DFT results

PBE gives FeNi$_{3}$Si$_{8}$ (Cmmm) a density of electronic states g(E) within roughly 0.4 eV on either side of the Fermi level of 0.223 states/eV per atom. TPSS gives wurtzite zinc(II) selenide a formation energy of -0.68 eV atom⁻¹. As measured, ZnSe (F-43m) has a formation enthalpy of -160 kJ/mol, or -0.85 eV/atom (298 K, thermochemical tables). r2SCAN+D3(BJ) predicts that W$_{2}$S$_{3}$Te (Pmn2$_{1}$) (remark: doubtful) has an effective mass of electrons of 0.49 m0. LDA predicts that MnFe (P4/nmm) has a total magnetic moment per atom of 1.43 μ_B/atom. r2SCAN predicts that LiSbO$_{3}$ (lithium antimonate) (R$\bar{3}$) has a volume of 11.3 Å³ per atom. When LiSbO3 (Pnna) is measured, the volume is 10.78 Å³/atom (diffraction). optB88-vdW gives NbAs (niobium arsenide) (P$\bar{6}$m2) a volume of 18.1 Å³ per atom. Measurements on NbAs (I41md) find a volume of 17.39 Å³/atom (diffraction). r2SCAN predicts that HfNb$_{3}$O$_{8}$ (C222) has a formation energy of -2.96 eV atom⁻¹. r2SCAN+D3(BJ)-ATM+SOC gives Ti8Mo4CN3 (P-3m1) a density of electronic states g(E) within roughly 0.4 eV on either side of the Fermi level of 0.834 states/eV per atom. HSE06@PBE predicts that AlB5N6 (P-62m) (-1.5% uniaxial strain along [1-100]) has a computed electronic band gap of 5.19 eV. r2SCAN predicts that an atomically thin sheet of AsTaSe$_{4}$ (remark: doubtful) has an ionization potential (IP) of 5.50 eV. r2SCAN predicts that ScRuZn$_{2}$ (Fm$\bar{3}$m) has a density of electronic states g(E) within roughly 0.2 eV on either side of the Fermi level of 0.977 states/eV per atom and a Fermi velocity averaged over the Fermi surface of 3.722 10⁵ m/s. PBEsol predicts that ZnSiBi2 (I-42d) has a volume of 30.2 Å³ per atom. r2SCAN predicts that HfZr$_{4}$S$_{10}$ (R$\bar{3}$m) has a volume of 19.6 Å³ per atom. PET-OMat-S (machine-learned potential) predicts that MoFeGa$_{2}$Ge$_{2}$ (P$\bar{4}$m2) (uniaxial [100] strain of +0.8%) has a volume of 16.1 Å³ per atom. PBE+D3(BJ) gives W$_{4}$S$_{5}$Se$_{3}$ (P3m1) (-3% equibiaxial strain in (0001), other strain components zero) a directionally averaged hole effective mass (harmonic mean) of 1.205 m0, a strain-induced change in total energy of 30.82 meV/atom and a mean in-plane stress σ$_{∥}$ (positive = tensile) of -9.499 GPa. LAK predicts that Na$_{2}$BiSbO$_{4}$ (P1) has an effective mass of electrons of 0.46 m0.